Simulation summary

Q: What does DFT-HSE06 give for In1 Ni2 Y2 in P4/mbm?
A: The calculated VBM–CBM gap is 0.00 eV.

Task: estimate the G0W0 with spin-orbit coupling result for Ag1 Al1 Te4 Zn2 in I$\bar{4}$2m.
Answer: calculated VBM–CBM gap 2.10 eV

Task: estimate the r2SCAN+U result for nickel selenate in Cmcm.
Answer: calculated VBM–CBM gap 3.24 eV

Q: What does DFT-r2SCAN give for Ba2 Ca1 I6 in P2$_{1}$/c?
A: The calculated VBM–CBM gap is 4.04 eV.

Q: What does r2SCAN+rVV10 give for Cu2CdGeTeSe3 in Cm?
A: The calculated VBM–CBM gap is 0.14 eV.

Task: estimate the DFT-r2SCAN result for Cr2 Ga6 Hf3 in Pmmn.
Answer: calculated VBM–CBM gap 0.00 eV

Q: What does revTPSS give for B6 Mn5 in Cmmm?
A: The calculated VBM–CBM gap is 0.00 eV.

Q: What does DFT-HSE06 give for Ca1 Te4 Y2 in P2/m?
A: The calculated VBM–CBM gap is 1.22 eV.

Task: estimate the DFT-HSE06 result for In1 Na1 Sn2 in P2$_{1}$2$_{1}$2$_{1}$.
Answer: calculated VBM–CBM gap 0.50 eV

Q: What does DFT-HSE06 give for MnTi2S6 in C2/m?
A: The calculated VBM–CBM gap is 0.69 eV.

Task: estimate the r2SCAN+rVV10 result for Cu2ZnGeTeS3 in P1.
Answer: calculated VBM–CBM gap 0.75 eV

Q: What does DFT-r2SCAN give for Ba2 Se3 Zn1 in Pnma?
A: The calculated VBM–CBM gap is 2.19 eV.

Task: estimate the DFT-HSE06 result for gadolinium niobate in C2/c.
Answer: calculated VBM–CBM gap 5.25 eV
Experimentally, GdNbO4 (C2/c) has a band gap of 4.93 eV (monoclinic fergusonite, powder, UV-vis diffuse reflectance).

Q: What does HSE06 with spin-orbit coupling give for Hg3Bi4Sb2 in P-3m1?
A: The calculated VBM–CBM gap is 0.00 eV.

Task: estimate the DFT-HSE06 result for magnesium hydroxyfluoride in Pnma.
Answer: calculated VBM–CBM gap 6.89 eV

Q: What does DFT-HSE06 give for calcium chloride in Pbcn?
A: The calculated VBM–CBM gap is 7.11 eV.
As measured, CaCl2 (Pnnm) has a band gap of 10.5 eV (single crystal, XPS and quantum yield).

Q: What does DFT-HSE06 give for Na2 O7 Te2 in Imma?
A: The calculated VBM–CBM gap is 2.69 eV.

Task: estimate the r2SCAN0 result for LaMoO4 in C2/c.
Answer: calculated VBM–CBM gap 2.50 eV

Task: estimate the DFT-HSE06 result for Sc2Ge2O7 in Fd-3m.
Answer: calculated VBM–CBM gap 5.61 eV

Task: estimate the DFT-r2SCAN result for ErNiSi in Pnma (remark: 4f levels left out).
Answer: calculated VBM–CBM gap 0.00 eV

Task: estimate the DFT-r2SCAN result for AgAlGeSe4 in I-4.
Answer: calculated VBM–CBM gap 1.79 eV
In the lab, AgAlGeSe4 (phase not stated) shows a band gap of 2.02 eV.

Q: What does r2SCAN+rVV10 give for I6 Rb2 Si1 in Fm$\bar{3}$m?
A: The calculated VBM–CBM gap is 0.15 eV.

Task: estimate the G0W0 with spin-orbit coupling result for As1 S1 Si1 in Pnna.
Answer: calculated VBM–CBM gap 3.34 eV

Q: What does DFT-HSE06 give for rhombohedral cadmium metastannate?
A: The calculated VBM–CBM gap is 2.79 eV.
As measured, it has a band gap of 3.07 eV (ilmenite).

Task: estimate the DFT-HSE06 result for O8 Si2 V3 in P2$_{1}$/c.
Answer: calculated VBM–CBM gap 1.71 eV

Q: What does DFT-r2SCAN give for Mn2Fe5Al in P4/mmm?
A: The calculated VBM–CBM gap is 0.00 eV.

Q: What does DFT-HSE06 give for Ag1 Cu1 Ge1 Te4 Zn1 in I$\bar{4}$?
A: The calculated VBM–CBM gap is 0.94 eV.

Task: estimate the r2SCANh result for Ge1 O8 Ti3 in C222.
Answer: calculated VBM–CBM gap 3.69 eV

Task: estimate the DFT-HSE06 result for Mn1 S4 Zn3 in I$\bar{4}$2m.
Answer: calculated VBM–CBM gap 3.28 eV

Q: What does DFT-HSE06 give for Pt1 Se2 Th1 in P3m1?
A: The calculated VBM–CBM gap is 0.20 eV.

Task: estimate the DFT-HSE06 result for SrBe2N2 in I4/mcm.
Answer: calculated VBM–CBM gap 3.13 eV

Task: estimate the DFT-r2SCAN result for B11 TiAu in P4/nmm.
Answer: calculated VBM–CBM gap 0.00 eV